First-principles data

Formula	Symmetry	Case	Method	Result	measured
NbNS	Pmmn	-	r2SCAN, averaged at 300 K	mean hole mass 0.25 mₑ	-
cinnabar-type HgSe	-	-	r2SCAN+rVV10	calculated least direct gap 1.08 eV	HgSe (F-43m): band gap = 0.0 eV (zero-gap material)
KBH4	P42/nmc	-	r2SCAN+rVV10	scattering efficiency of the strongest Raman line between 1500 and 3000 cm⁻¹ 222.8 10⁻⁹ per cm and steradian	-
Tl2Te3	No. 62	-	DFT (r2SCAN)	formation energy -0.23 eV/atom	Tl2Te3 (C2/c): formation enthalpy = -90.2 kJ/mol (at 298 K, by electromotive force measurements)
Mg3ZnO4	I4/mmm	gap: HSE06, wavelength: 589, thickness: 500	an independent-particle absorption spectrum (r2SCAN, shifted to HSE06's gap)	Abbe number 51.1	-
CoLi3O4	No. 2	-	r2SCAN+U	formation energy -1.59 eV/atom	-
LiSrN	P42/mmc	-	r2SCAN+rVV10	volume 17.8 Å³/atom	-
Cs2PO3	No. 12	-	DFT (r2SCAN)	static dielectric constant 7.2	-
Nb2Hf3Si3	No. 193	-	DFT (r2SCAN)	formation energy -0.82 eV/atom	-
PbSiP	No. 164	-	DFT (r2SCAN)	spin polarisation of the current, negative for the minority spin 0.0 %; lowest plasma frequency of any direction 1.48 eV; highest plasma frequency of any direction 5.17 eV; resistivity times mean free path 26.8 10⁻¹⁶ Ω m²; resistivity times mean free path, along the best axis 19.5 10⁻¹⁶ Ω m²; resistivity times mean free path, along the worst axis 108.0 10⁻¹⁶ Ω m²	-
SrLi4N2	No. 141	temperature: 600, bands: hse06, doping: 20	Boltzmann transport with scattering in proportion to the density of states (r2SCAN's bands fitted to HSE06's, with spin-orbit coupling)	Seebeck coefficient with 10²⁰ electrons per cm³ at 600 K, with scattering in proportion to the density of states -49 μV/K; Seebeck coefficient with 10²⁰ holes per cm³ at 600 K, with scattering in proportion to the density of states 327 μV/K	-
K3Na3NO2Br5	No. 1	-	DFT (r2SCAN)	highest vibration at Γ, without the longitudinal shift 1357 cm⁻¹; frequency of the strongest infrared line 1298 cm⁻¹; share of the strongest infrared line in the strength of all 47 %; strength of the strongest infrared line 1025 km/mol per formula unit; strength per volume of all the infrared lines 5.85 km/mol per Å³	-
PdTi6Sb	No. 200	-	DFT (r2SCAN)	magnetic moment 0.00 μB/atom	-
CuC4N3	No. 9	-	DD-r2SCANH with spin-orbit coupling	calculated band gap 5.92 eV	-
W2PbBaO8	No. 82	-	DFT (r2SCAN)	magnetic moment 0.00 μB/atom	-
B2C2O7	No. 155	-	DFT (r2SCAN)	highest vibration at Γ, without the longitudinal shift 1620 cm⁻¹	-
TaAgO3	No. 167	-	DFT (r2SCAN)	hole mass in the heaviest direction 3.82 mₑ; holes' distance to the next band at their edge 0.18 eV; electrons' least distance to the next band, among the states near their edge 1.11 eV; holes' least distance to the next band, among the states near their edge 0.00 eV; distance from the electrons' edge to the other spin's 0.00 eV; distance from the holes' edge to the other spin's 0.00 eV	-
B4 MgS	-	-	r2SCAN+rVV10	formation energy -1.65 eV/atom	MgS (Fm-3m): formation enthalpy = -346 kJ/mol (298.15 K)
rocksalt LiCl	-	-	r2SCAN+rVV10	lowest optical vibration at Γ 208 cm⁻¹; highest vibration at Γ, with the longitudinal shift 409 cm⁻¹	-
TlI	No. 63	-	a calculation of masses (PBEsol's bands fitted to HSE06's, with spin-orbit coupling)	assured density-of-states mass of the electrons in HSE06 0.66 mₑ	-
Nb2HTe4	R3m	-	DFT-PBE	volume 24.8 Å³/atom	-
K2Sn2O3	I213	-	PBEsol, at 300 K with vibrations	volume at 300 K with vibrations by PBEsol 21.23 Å³ per atom	K2Sn2O3 (R-3m): volume = 21.28 Å³/atom (diffraction)
LiSbO3	Pnma	-	hybrid DFT (HSE06)	calculated least direct gap 3.99 eV	-
wurtzite ZnO	P63mc	-	an optimally tuned hybrid (PBE-based, with a spin-orbit correction)	calculated excess of the least direct gap over the band gap, by the optimally tuned hybrid 0.00 eV	-